## GaNiMn2N (P4/mmm, no. 123)
SevenNet-l3i5 (machine-learned potential) results
lowest optical phonon frequency at Γ (imaginary shown as negative): -151.8 cm⁻¹

## Sn3ZrS7Se (P3m1, no. 156)
PBE+D3(BJ) results
average volume per atom: 23 Å³/atom

## Ga2In6Te3Se5 (Pm, no. 6), (001) biaxial strain, ε_∥ = +2%, ε_⊥ = 0
r2SCAN+D3(BJ) results
calculated smallest direct gap: 0.365 eV

## GeGa2Te4 (R-3m), at 4.5 GPa
r2SCAN+D3(BJ) results
average volume per atom: 24 Å³/atom

## In2CaSi2 (P4mm, no. 99), [001] axis strained uniaxially by +1%
PBE+D4 results
density of states N(E) averaged over approximately E_F ± 0.2 eV: 0.166 states/eV per atom
E_strain: 0.430 meV per atom
uniaxial stress (+ tensile, − compressive): 0.551 GPa

## ordered Ge1.5Si1.5N4 (Pm, no. 6), [001] axis strained uniaxially by +0.5%
MACE-MPA-0 (machine-learned potential) results
average volume per atom: 12 Å³/atom

## Ti2CaBaO6 (P4/mmm, no. 123), shear strain of +1.8% between the [110] and [001] directions
RPBE results
remark: doubtful
harmonic mean of the directional hole effective masses: 1.216 mₑ

## In3AlAs4 (Pm)
DFT (PBE) results
crystal density: 4.977 g/cc
average nearest-neighbor distance ⟨d_NN⟩: 2.581 Å

## PtSe2, 2D slab, in-plane strain: -1.5%, biaxial
DFT (PBE) results
E_strain: 5.118 meV per atom
mean in-plane 2D stress (positive = tensile): -1.358 N/m

## Zr3SiO8 (Immm, no. 71), at the lattice parameters of Sn3SiO8
DFT (r2SCAN) results
harmonic mean of the directional hole effective masses: 1.666 mₑ

## TaS2, 2D slab, in-plane strain: -1%, biaxial
DFT (PBE) results
remark: without LO-TO splitting
highest-frequency Γ mode without LO–TO splitting: 371 cm⁻¹

## Sn4PdAu3 (P-3m1, no. 164)
rSCAN results
density of states N(E) averaged over approximately E_F ± 0.2 eV: 0.304 states/eV per atom

## NbTaC (P3m1, no. 156), (10-10) biaxial strain, ε_∥ = +4.5%, ε_⊥ = 0
DFT (r2SCAN) results
E_strain: 92.46 meV per atom
average in-plane stress (σ_xx + σ_yy)/2 (tensile > 0): 21.34 GPa

## HfSiO4 (I-4m2, no. 119)
DFT (PBE) results
ε_∞ (isotropic average): 3.785
n_avg (long-wavelength limit, mean over directions): 1.946
Δn (n_e − n_o): 0.038
experimental value: HfSiO4 (phase not stated): electronic permittivity 3.8

## inverse spinel Fe3O4
DFT (PBEsol) results
average volume per atom: 10 Å³/atom
experimental value: volume 10.57 Å³/atom (diffraction)

## Si4GeC3 (P-43m, no. 215), (110) biaxial strain, ε = -2%
SevenNet-0 (machine-learned potential) results
average volume per atom: 12 Å³/atom

## alpha-quartz SiO2 (P3221)
DFT (PBE) results
remark: doubtful
ν_VRH: 0.035
experimental value: Poisson's ratio 0.084 (alpha quartz)

## PtCeSi2 (Cmcm, no. 63), (100) biaxial strain, ε = +0.5%
DFT (PBE) results
remark: doubtful
density of states N(E) averaged over approximately E_F ± 0.2 eV: 1.470 states/eV per atom

## shandite Pb2Ni3S2
DFT (r2SCAN) results
average volume per atom: 18 Å³/atom
experimental value: volume 17.51 Å³/atom (diffraction)

## TaSbO5 (I4mm, no. 107)
DFT (PBEsol) results
remark: doubtful
harmonic mean of the directional hole effective masses: 1.437 mₑ

## MoW2VS8 (P3m1, no. 156), at the lattice parameters of TaW2MoS8
TPSS results
magnetic moment: 0.1 μB/atom

## pyrite-type RuS2 (Pa-3, no. 205)
rev-vdW-DF2 results
remark: without LO-TO splitting
highest-frequency Γ mode without LO–TO splitting: 424 cm⁻¹

## Ti2BiNaO6 (R3, no. 146)
DFT (PBE) results
average volume per atom: 12 Å³/atom

## MnCo4Ni3 (P-4m2)
revTPSS results
remark: doubtful: it includes the strain energy of another functional's geometry
E_form: 0.0 eV/atom

## cubic perovskite VPbO3, NM calculation
DFT (PBE) results
remark: doubtful
ΔE with respect to the FM-initialized state: 17.53 meV per V atom

## ZrHfS3Se (P3m1, no. 156)
r2SCAN+rVV10 results
harmonic mean of the directional hole effective masses: 0.331 mₑ
VRH shear modulus G: 25.98 GPa
VRH-averaged elastic modulus E: 63.43 GPa
stiffness matrix element C11: 142.0 GPa
stiffness matrix element C12: 28.44 GPa

## AlGaIn3Sb5 (Cm, no. 8), (100) biaxial strain, ε = +3%
DFT (PBE) results
unit cell dimension a: 15.15 Å
unit-cell edge length b: 4.719 Å
c-axis length: 11.53 Å
crystal density: 4.956 g/cc
average nearest-neighbor distance ⟨d_NN⟩: 2.777 Å
minimum first-shell distance around Ga: 2.703 Å

## Sn2Ge3Pb3 (Pm, no. 6)
DFT (PBE) results
density of states at the Fermi level: 0.180 states/eV per atom

## Sn4Ge4Se7Te (Pm, no. 6), [100] axis strained uniaxially by +2%
rVV10 results
E_strain: 0.658 meV per atom
uniaxial stress (+ tensile, − compressive): 0.370 GPa

## AgAsO3 (C2/c, no. 15), shear strain of +5.4% between the [100] and [010] directions
DFT (PBE) results
remark: without LO-TO splitting
highest-frequency Γ mode without LO–TO splitting: 855 cm⁻¹

## orthorhombic SrH2
DFT (PBEsol) results
remark: without LO-TO splitting
highest-frequency Γ mode without LO–TO splitting: 1059 cm⁻¹

## ordered Ba0.5Ca0.5F2 (R-3m, no. 166)
SevenNet-0 (machine-learned potential) results
average volume per atom: 17 Å³/atom